nitratine (sodium nitrate), at p = 4 GPa | DFT-PBEsol | change in volume -10.36 %
rhombohedral AgLiNb₂O₆ (R3, No. 146) | DFT-PBE | volume 12.7 Å³/atom
rhombohedral BMg₂O₆V (R3, No. 146) | DFT-PBEsol | formation energy -2.55 eV/atom
hexagonal AlLuO₆Sc₂ (P6̄m2, No. 187), at p = 1.5 GPa | DFT-PBEsol | electron effective mass 0.59 m_e
rhombohedral CHf₄N₄Zr (R3m, No. 160), under biaxial strain of +1% in the (0001) plane | DFT-PBE | volume 12.1 Å³/atom
tetragonal AlNbO₇Sr₃ (I4mm, No. 107) | SevenNet-l3i5 (machine-learned potential) | lowest optical phonon at the zone centre (negative if imaginary) 71.52 cm⁻¹
tetragonal indium antimonide (P4/nmm, No. 129), using the InBi cell parameters | vdW-DF-cx (remark: doubtful) | density of states within about 0.2 eV of the Fermi level 0.338 states/eV per atom
half-Heusler PtSnZr | MS2 | volume 21.2 Å³/atom
TaSi3C2Ge2 (P3m1) | DFT (LDA) (remark: doubtful: it includes the strain energy of another functional's geometry) | formation energy 0.16 eV/atom
hexagonal CoSiTi (P6̄2m, No. 189), under biaxial strain of -1.5% in the (0001) plane | DFT-PBE | density of states within about 0.2 eV of the Fermi level 0.648 states/eV per atom
hexagonal CoFe (P6̄m2, No. 187) | PW91 (remark: not the ground state) | density of states within about 0.2 eV of the Fermi level 1.592 states/eV per atom | spin polarisation near the Fermi level -50.60 % | largest spin moment on one atom 2.283 μB [measured: CoFe (CuZn type, Pm-3m): ordered moment 3 μB (for Fe, ordered state)]
trigonal S₃SnTeZr (P3m1, No. 156), under biaxial strain of -0.5% in the (0001) plane | DFT (LDA) | volume 23.3 Å³/atom
orthorhombic Ga₂In₂SeTe₃ (Fmm2, No. 42) | RPBE | formation energy -0.31 eV/atom
AlGa5As6 (P31m) | DFT-PBEsol | volume 22.7 Å³/atom
trigonal CHfMo (P3m1, No. 156) | DFT-PBEsol | formation energy -0.48 eV/atom
In2SeS (P-6m2) | PET-OMAD-S+D3(BJ) (machine-learned potential) (remark: without LO-TO splitting) | highest zone-center phonon 283 cm-1
InAl2BP4 (P3m1) | DFT-PBEsol | lowest optical phonon at the zone centre (negative if imaginary) 49.29 cm⁻¹
IrPt2NiSi4 (Pm) | PET-OMat-S (machine-learned potential) | lowest optical phonon at the zone centre (negative if imaginary) 63.90 cm⁻¹
SrAl2TiO6 (P4/mmm) | rigid-ion Morse (force field) | volume 10.4 Å³/atom
cubic tetrairon nitride (P4̄3m, No. 215) | DFT (r2SCAN) | density of states within about 0.2 eV of the Fermi level 0.688 states/eV per atom | spin polarisation near the Fermi level -42.98 % | largest spin moment on one atom 2.634 μB [measured: Fe4N (E2_1 cubic, Pm-3m): ordered moment 2.98 μB (for Fe, 1a site)]
orthorhombic FeGdPt (Imma, No. 74), under biaxial strain of -1.2% in the (001) plane | PET-OMat-S (machine-learned potential) | volume 17.6 Å³/atom
double perovskite BYNO, under biaxial strain of -0.5% in the (111) plane | DFT-PBE | computed smallest direct gap 3.024 eV [measured: unstrained Ba2YNbO6 (Fm-3m): band gap 3.8 eV (powder, diffuse reflectance)]
trigonal AuInNi₂Sb (P3m1, No. 156) | WC | formation energy -0.11 eV/atom
Tl2MoO6 (P-31m) | DFT-PBEsol | volume 12.8 Å³/atom